According to r²SCAN, Sr2Au2Sb (space group Immm) has a volume of 27.6 Å³/atom. According to PBEsol, a neutral Te vacancy (V_Te) (site 1 of 7) in Mg2Hg5Te7 (space group Cm) (42-atom cell, chemical potentials of the pure elements) has a formation energy of 2.36 eV. According to r²SCAN, a (100)-oriented surface of Hf2PdSi2 (space group Immm) (3.8 Å thick) has a density of states within about 0.2 eV of the Fermi level of 0.901 states/eV per atom. According to PBEsol, a (101)-oriented surface of Ca5RhPd4 (space group P4/mmm) (10.3 Å thick) has a surface energy of 1.06 J/m2. According to MS1, a (10-10)-oriented surface of Rb2LiCrBr6 (space group P-3m1) (18.9 Å thick) has a largest spin moment on one atom of 2.958 μB. According to HSE06, Hf2NiAl3 (space group R-3m) has a density of states within about 0.4 eV of the Fermi level of 0.560 states/eV per atom. At the r²SCAN+rVV10 level, Fe replacing Mn (Fe_Mn) (site 2 of 2) in MnBi2S4 (space group P-1) (1 out of 4) (remark: not the ground state; doubtful: it includes the strain energy of another functional's geometry) shows a substitution energy of 1.50 eV. According to r²SCAN, a neutral Pd vacancy (V_Pd) in kotulskite (palladium monotelluride) (cell size N_atoms = 32) has a density of states within about 0.4 eV of the Fermi level of 0.514 states/eV per atom. According to r²SCAN, the (11-20) surface of Ga3AlN2P2 (space group R3m) (7.0 Å film) has a theoretical band gap of 1.30 eV. At the PET-OMat-S (machine-learned potential) level, Ti replacing Y (Ti_Y) in YIrGa (space group Pnma) (1 out of 8) shows a substitution energy of 1.10 eV. According to r²SCAN, Ga replacing In (Ga_In) in BaCu3InS4 (space group Ama2) (1 out of 4) has a substitution energy of -0.25 eV. According to r²SCAN, the (110) surface of Ag3Cu2 (space group P4mm) (8.1 Å film) (remark: doubtful) has a density of states within about 0.2 eV of the Fermi level of 0.321 states/eV per atom. According to r²SCAN, K2CdTiO4 (space group I-4) (remark: doubtful: two programs disagree under PBEsol) has a lattice constant c of 7.955 Å. At the r²SCAN level, S replacing Cl (S_Cl) (site 2 of 3) in La4InCl5 (space group P-1) (1 out of 20) shows a lattice constant a of 4.225 Å, a lattice constant b of 8.835 Å, a lattice constant c of 9.489 Å, a mean distance from the doped site to its 4 nearest neighbours of 2.882 Å and a change in volume per atom of 1.820 %. According to r²SCAN, Ca4Ga2Al (space group R-3m) has a density of states within about 0.2 eV of the Fermi level of 0.462 states/eV per atom. According to PBEsol+D3(BJ), neutral antisite Se on the Sn sublattice (Se_Sn) (next to 5 S and 1 Se) in a sheet of Sn3S4Se2 (cell size N_atoms = 27) has a theoretical widest gap near the Fermi level of 1.157 eV and a theoretical gap between filled and empty levels of 1.157 eV. At the N12 level, a neutral C interstitial defect (C_i) in Mg3Y3IrCuZn (space group P3) (cell size N_atoms = 27) shows a density of states within about 0.4 eV of the Fermi level of 0.708 states/eV per atom. According to HSE06, a (11-20)-oriented surface of Hf2ZrC2N (space group P-3m1) (9.8 Å thick) has a theoretical band gap of 0.00 eV. According to HSE06, a neutral O interstitial defect (O_i) in NiCu5In2 (space group P4/mmm) (cell size N_atoms = 32) has a density of states within about 0.4 eV of the Fermi level of 0.260 states/eV per atom. According to r²SCAN, a (100)-oriented surface of Au2Ag (space group Cmcm) (8.2 Å thick) has a density of states within about 0.2 eV of the Fermi level of 0.292 states/eV per atom. At the SCAN+rVV10 level, Pb replacing Pt (Pb_Pt) (11-fold site) in Pt2Ge (space group P31m) (1 out of 18) (remark: doubtful: it includes the strain energy of another functional's geometry) shows a substitution energy of 1.64 eV. According to r²SCAN, Ti2Rh (space group I4/mmm) has a density of states within about 0.4 eV of the Fermi level of 0.566 states/eV per atom. According to r²SCAN, Ge substituting for Rh in B2 RhAl (space group Pm-3m) (1 in 32) has a density of states within about 0.4 eV of the Fermi level of 0.309 states/eV per atom. According to BEEF-vdW, indium vanadate (space group I41/a) has a volume of 11.6 Å³/atom. When InVO4 (Cmcm) is measured, the volume is 13.53 Å³/atom (diffraction).